Compound; Space group; System; Functional; Remark; Result; measured
DyPdBi; F-43m; -; HSE06; not the ground state; volume 25 Å³ per atom; -
RbClF2; C2/m; -; PBEsol; -; volume 25 Å³ per atom; -
Ga5As4Sb; I-4m2; -; r²SCAN; -; "density 5.348 g/cm³; mean distance to the nearest neighbour 2.483 Å; lattice constant a 4.079 Å; lattice constant c 28.74 Å; mean distance from the Ga site to its 4 nearest neighbours 2.496 Å"; -
ordered Mg0.5Zn0.5O; R3m; under uniaxial strain of -4.5% in the [11-20] direction; PBEsol; -; theoretical band gap 1.5 eV; Mg0.5Zn0.5O (alloy): band gap = 4.5 eV (film)
RbBe2F5; C2; -; PET-MAD-S 1.6+D3(BJ) (machine-learned potential); -; volume 14 Å³ per atom; RbBe2F5 (P1): volume = 14.31 Å³/atom (diffraction)
ScCuSe2; Pnma; -; PET-OMat-S (machine-learned potential); without LO-TO splitting; highest zone-center phonon frequency 274 cm⁻¹; -
CeCuGe; P6_3/mmc; (0001)-plane biaxial strain: -1.6%; r²SCAN; -; volume 21 Å³ per atom; unstrained CeCuGe (P63/mmc): volume = 21.28 Å³/atom (diffraction)
IrSF; P3m1; -; LDA; -; volume 14 Å³ per atom; -
CaAl2SiSn; P3m1; -; PET-OMAD-S (machine-learned potential); -; lowest optical phonon at the zone centre (negative if imaginary) 76.19 cm⁻¹; -
Sr3Ti2SnO9; P-3m1; -; PBEsol; without LO-TO splitting; highest zone-center phonon frequency 823 cm⁻¹; -
Mg5PdIn; P4/mmm; -; r2SCAN-L; -; formation energy -0.3 eV per atom; -
SnPtGe; F-43m; on the lattice of SnCoGe; PBEsol; -; "density of states within about 0.2 eV of the Fermi level 0.384 states/eV per atom; mean Fermi velocity 6.928 10⁵ m/s; Drude plasma energy (mean over directions) 5.716 eV; resistivity times mean free path, ρλ (mean over directions) 12.95 10⁻¹⁶ Ω m²"; -
YAlN2; P3m1; -3% uniaxial strain along [1-100]; PET-OMat-S (machine-learned potential); -; "energy relative to the unstrained cell 4.363 meV/atom; uniaxial stress, positive in tension -3.290 GPa"; -
bismuth niobate; Cmc2_1; under uniaxial strain of +1.5% in the [010] direction; PBEsol; -; "lowest optical phonon at the zone centre (negative if imaginary) -76.08 cm⁻¹; mean electronic relative permittivity 6.549; long-wavelength refractive index (mean over directions) 2.559"; -
W2OF8; C2/m; -; rVV10; -; volume 16 Å³ per atom; -
ordered Si0.5Ge0.5O2; P1; (100) in-plane biaxial strain of +1%, no out-of-plane cell relaxation; r2SCANh; -; theoretical band gap 6.1 eV; -
Cu4Hg2SiGeS8; Pm; under uniaxial strain of +1% in the [100] direction; HSE06; without LO-TO splitting; highest zone-center phonon frequency 514 cm⁻¹; -
CuGaSeTe; I212121; -; r2SCAN+D4; -; formation energy -0.4 eV per atom; -
Ca3InO; Pm-3m; -; SOGGA11; -; density of states within about 0.4 eV of the Fermi level 0.548 states/eV per atom; -
Cu2HgSiSe2S2; Fmm2; -; r²SCAN; -; "hole mass (harmonic mean over directions) 0.390 m_e; highest zone-centre vibration of the computed cell 464.8 cm⁻¹; energy of mixing from Cu2HgSiS4 and Cu2HgSiSe4 in the I-42m structure 6.198 meV/atom"; -
NaAuBaTeSe; P2; -; r²SCAN; -; "highest zone-centre vibration of the computed cell 223.0 cm⁻¹; energy of mixing from NaAuBaSe2 and NaAuBaTe2 in the P2/c structure 7.663 meV/atom"; -
Fe4AlGaB4; C2/m; -; r2SCAN+SOC; -; net magnetic moment 0.6 μB per atom; -
ordered Ge0.2Si0.8; I-4m2; at p = 1.5 GPa; GW (G₀W₀@r2SCAN); -; theoretical smallest direct gap 1.122 eV; -
Cs3TaS2Se2; Fmm2; -; AM05; doubtful: it includes the strain energy of another functional's geometry; formation energy -1.2 eV per atom; -